First-principles data

[r²SCAN] HfRuCoNi (space group F-43m): net spin moment = 0.69 Bohr magnetons per atom
[GGA-PBE] NbMoO5 (space group Amm2), +2% biaxial strain in the (010) plane (remark: doubtful): net spin moment = 0.00 Bohr magnetons per atom
[r²SCAN] Cs₂CaV₄O₁₂ (space group P4/mmm, #123): net spin moment = 0.00 Bohr magnetons per atom
[GGA-PBE] Fe₃Co (space group R-3m, #166) (remark: doubtful): net spin moment = 1.37 Bohr magnetons per atom; vs expt.: Fe0.75Co0.25 (alloy, Im-3m): saturation moment per atom 2.45 μB (magnetization)
[GGA-PBE] ordered FeCo₂In₀.₅Al₀.₅ (space group R-3m, #166): net spin moment = 1.26 Bohr magnetons per atom
[HSE] Nb₃VSe₈ (space group P3m1, #156), +3.38% shear deformation between [0001] and [1-100]: net spin moment = 0.33 Bohr magnetons per atom
[PBE+U] Sr3NiRuO6 (space group R-3c): net spin moment = 0.00 Bohr magnetons per atom
[r²SCAN] perovskite CrMn₂SbO₆: net spin moment = 0.00 Bohr magnetons per atom
[GGA-PBEsol] gadolinium oxyselenide (space group P-3m1, #164), under uniaxial strain of +1.5% in the [0001] direction, other dimensions fixed: net spin moment = 2.80 Bohr magnetons per atom
[LDA] VPtTe₄ (space group P2/m, #10): net spin moment = 0.25 Bohr magnetons per atom
[r²SCAN] VSeO₅ (space group Pnma, #62), keeping the SnSeO₅ lattice: net spin moment = 0.14 Bohr magnetons per atom
[GGA-PBEsol] KTiS₂ (space group R-3m, #166), (11-20) plane strained biaxially by -3%: net spin moment = 0.22 Bohr magnetons per atom
[GGA-PBEsol] NiAlF₅ (space group C2/m, #12), (001) plane strained biaxially by +0.8%: net spin moment = 0.00 Bohr magnetons per atom
[r²SCAN] NiAg (space group R-3m, #166): net spin moment = 0.25 Bohr magnetons per atom
[LDA] Mg₃NiO₄ (space group Pm-3m, #221) (remark: not the ground state; doubtful): net spin moment = 0.02 Bohr magnetons per atom
[r²SCAN] stannite copper manganese tin selenide (space group I-42m, #121), +3.6% shear deformation between [001] and [100]: net spin moment = 0.61 Bohr magnetons per atom
[LDA] Mn2Fe3Ni7 (space group Fmmm), +1% biaxial strain in the (001) plane, other dimensions held: net spin moment = 1.41 Bohr magnetons per atom
[GGA-PBE] FePt2Ni9 (space group P4/mmm), +2% biaxial strain in the (110) plane: net spin moment = 0.77 Bohr magnetons per atom
[LDA] A15 V₃Al: net spin moment = 0.00 Bohr magnetons per atom
[r2SCAN+D3(BJ)-ATM] HfTi₂VO₈ (space group Pm, #6), uniaxially strained by +1.6% along [100]: net spin moment = 0.08 Bohr magnetons per atom
[GGA-PBEsol] GdZnTl (space group P6₃/mmc, #194), (0001) plane strained biaxially by +0.8%: net spin moment = 2.46 Bohr magnetons per atom
[LAK] HfVCSi (space group R3m, #160), pressure: 20 GPa: net spin moment = 0.16 Bohr magnetons per atom
[r²SCAN] Mg₄V₆WO₁₆ (space group I-43m, #217): net spin moment = 0.44 Bohr magnetons per atom
[LDA+U] Ce₂NiZrO₆ (space group Fm-3m, #225): net spin moment = 0.40 Bohr magnetons per atom
[r2SCAN+rVV10] VCl2 (space group C2/m): net spin moment = 0.00 Bohr magnetons per atom
[r²SCAN] TiTaO4 (space group P-4m2): net spin moment = 0.16 Bohr magnetons per atom
[GGA-PBEsol] TiCoMoAl (space group F-43m, #216), keeping the TiWMoAl lattice: net spin moment = 0.74 Bohr magnetons per atom
[GGA-PBE] CoCu₂ (space group I4/mmm, #139): net spin moment = 0.52 Bohr magnetons per atom
[GGA-PBEsol] Ba₂CaOsO₆ (space group Fm-3m, #225), (111) plane strained biaxially by +0.5% (remark: not the ground state): net spin moment = 0.17 Bohr magnetons per atom
[GGA-PBEsol] Mn3Ge (space group Pm-3m): net spin moment = 1.25 Bohr magnetons per atom; vs expt.: Mn3Ge (D0_22, I4/mmm): saturation moment per atom 0.23 μB (298 K, composition Mn3.4Ge)
[r²SCAN] SrMn₂BiO₆ (space group I4mm, #107), uniaxially strained by -1.2% along [100]: net spin moment = 0.70 Bohr magnetons per atom
[GGA-PBE] SrMnBi₂ (space group I-4m2, #119): net spin moment = 0.00 Bohr magnetons per atom